First-principles data

Task: estimate the PBE result for MgLu2O4 (I4/mmm) (at 6 GPa).
Answer: calculated bandgap energy 3.3 eV

Q: What does PBEsol give for rock-salt SnTe (6 GPa)?
A: The calculated bandgap energy is 0.0 eV.
Measurements on SnTe (Fm-3m) at ambient pressure find a band gap of 0.2 eV.

Task: estimate the PBEsol result for trigonal ZrSiC₂ (P3m1).
Answer: volume 13 Å^3/atom

Task: estimate the PBEsol+U result for AgEuHfWO6 (F-43m).
Answer: maximum atom-resolved spin moment 6.734 μB

Q: What does HSE06@PBE give for cubic Li₆NBr₃ (Fm3̄m) (16 GPa)?
A: The calculated minimum direct band gap is 3.625 eV.

Task: estimate the PBE result for trigonal Y₂LuScO₆ (P3m1).
Answer: length of lattice vector a 3.584 Å, c-axis lattice parameter 11.58 Å, density 6.366 g/cc, avg. NN distance rNN 2.219 Å, d_min(Y–first shell) 2.156 Å and d_max from Y to its first coordination shell 2.591 Å

Q: What does HSE06@PBE give for monoclinic Na₂H₈AsPO₁₀ (Pm) (3 GPa)?
A: The calculated bandgap energy is 6.6 eV.

Task: estimate the SCAN result for orthorhombic ordered PbSe₀.₅Te₀.₅ (Pmc2₁) (remark: doubtful: the gap is so narrow that the bands may be crossed or inverted).
Answer: calculated minimum direct band gap 0.432 eV
Experiment gives PbSe0.5Te0.5 (alloy, Fm-3m) a band gap of 0.3 eV (300 K, optical gap).

Q: What does HSE06@PBE give for a sheet of In3Ga5Se8 (+1% biaxial strain in its plane)?
A: The calculated bandgap energy is 2.5 eV.

Q: What does HSE06@PBE give for rhombohedral LuAl₂BO₆ (R32)?
A: The calculated bandgap energy is 5.1 eV.

Q: What does PBE give for tetragonal LiBiO₂ (P4mm)?
A: The calculated bandgap energy is 1.5 eV.

Task: estimate the r²SCAN+D3(BJ) result for cubic SrTiO₃ (Pm3̄m) (remark: without LO-TO splitting).
Answer: highest phonon wavenumber at q = 0 (without LO–TO splitting) 543 cm-1
In the lab, it shows a highest zone-centre phonon of 546 cm⁻¹ (cubic perovskite, earlier experimental reports).

Q: What does MACE-MPA-0 (machine-learned potential) give for rhombohedral ordered Ga₀.₅Al₀.₅P (R3m) (+3% biaxial strain parallel to (0001))?
A: The volume is 22 Å^3/atom.

Task: estimate the r2SCAN result for orthorhombic GeSiCSn (Pmm2) (4 GPa).
Answer: D(E) averaged from about 0.2 eV below to about 0.2 eV above EF 0.245 states/eV per atom and average Fermi velocity 8.913 10⁵ m/s

Task: estimate the r2SCAN result for InAlNSb (R3m) (-2% biaxial strain in the (0001) plane) (remark: doubtful).
Answer: average Fermi velocity 4.444 10⁵ m/s

Task: estimate the PBEsol result for Sc3InAl2N6 (P4mm) (remark: doubtful: it includes the strain energy of another functional's geometry).
Answer: formation energy from the elements -1.3 eV/atom

Q: What does PBE+D3(BJ) give for ZnTe (F-43m)?
A: The bulk elastic modulus is 49 GPa.
When it is measured, the bulk modulus is 51 GPa.

Q: What does rev-vdW-DF2 give for monoclinic ordered Sn₀.₆₂₅Ge₀.₃₇₅O (Cm) (1.5 GPa)?
A: The d_max from O to its first coordination shell is 2.412 Å and the ΔV/V0 is -5.205 %.

Q: What does PBE+D3(BJ) give for SbNbBi2Cl2 (P3m1)?
A: The density is 8.008 g/cc, the avg. NN distance rNN is 2.869 Å, the length of lattice vector a is 3.321 Å, the c-axis lattice parameter is 15.28 Å and the average distance from the Bi site to its 3 nearest neighbors is 3.192 Å.

Task: estimate the PBEsol result for tetragonal ordered GaP₀.₅Sb₀.₅ (P4̄m2) (+1.5% biaxial (001) strain at constant perpendicular cell length).
Answer: softest optical mode frequency at q = 0 (negative if unstable) 67.17 cm-1

Q: What does PBE give for monoclinic CdHg₅Se₆ (Pm)?
A: The bulk elastic modulus is 43 GPa.

Task: estimate the PET-OMAD-S (machine-learned potential) result for monoclinic HfZrTi₂Si₈ (Cm) (+1.6% biaxial strain parallel to (001)).
Answer: strain energy 6.694 meV/atom and average in-plane stress (tensile positive) 4.410 GPa

Q: What does MACE-MPA-0+D3(BJ) (machine-learned potential) give for MgSiAs2O8 (Amm2)?
A: The softest optical mode frequency at q = 0 (negative if unstable) is 115.4 cm-1.

Q: What does PBE+D3(BJ) give for monoclinic In₅Ga₃Se₅S₃ (Pm) (+2% biaxial strain parallel to (001)) (remark: doubtful: the gap is so narrow that the bands may be inverted)?
A: The average electron effective mass is 0.07 m₀.

Task: estimate the PBEsol result for rutile-type ZrO₂.
Answer: calculated minimum direct band gap 3.610 eV
As measured, ZrO2 (monoclinic, P21/c) has a smallest direct gap of 5.3 eV (electron energy loss spectroscopy).

Q: What does PET-OMat-S (machine-learned potential) give for orthorhombic NaFeMnO₄ (Imma) (remark: not the ground state)?
A: The shear modulus (VRH average) is 45.06 GPa, the E_VRH is 120.1 GPa, the VRH Poisson's ratio is 0.333, the longitudinal acoustic velocity (polycrystalline average) is 6.667 km s⁻¹, the transverse sound velocity vt of the polycrystalline aggregate is 3.338 km s⁻¹ and the θD from elastic constants is 492.4 K.

Q: What does PBEsol give for MoPt (P-6m2) (-3% biaxial strain in the (0001) plane)?
A: The length of lattice vector a is 2.696 Å, the c-axis lattice parameter is 4.585 Å, the density is 16.75 g/cc, the avg. NN distance rNN is 2.696 Å, the d_min(Pt–first shell) is 2.696 Å and the d_max from Pt to its first coordination shell is 2.771 Å.
Experiment gives unstrained MoPt (phase not stated) a density of 15.7 g/cm³ (approximate).

Q: What does LDA give for trigonal ZrTiS₂Se₂ (P3m1) (remark: doubtful)?
A: The elastic modulus C44 is 14.71 GPa and the VRH Poisson's ratio is 0.261.

Task: estimate the PET-MAD-S 1.6 (machine-learned potential) result for rhombohedral Zr₃Ge₃N₈ (R3) (+1% biaxial strain parallel to (0001)).
Answer: strain energy 1.954 meV/atom and average in-plane stress (tensile positive) 2.147 GPa

Task: estimate the PET-MAD-S 1.6 (machine-learned potential) result for orthorhombic TaSb₂VO₁₀ (Amm2) (+1.5% biaxial strain parallel to (010)).
Answer: volume 16 Å^3/atom

Q: What does PBE give for GaAlPBi (P1)?
A: The density is 5.264 g/cc, the avg. NN distance rNN is 2.497 Å, the length of lattice vector a is 8.420 Å, the cell parameter along the b axis is 8.424 Å and the c-axis lattice parameter is 8.437 Å.

Q: What does PBE give for trigonal Ba₂SrZr₂SnO₉ (P3m1) (-2% biaxial strain parallel to (0001))?
A: The calculated bandgap energy is 3.8 eV.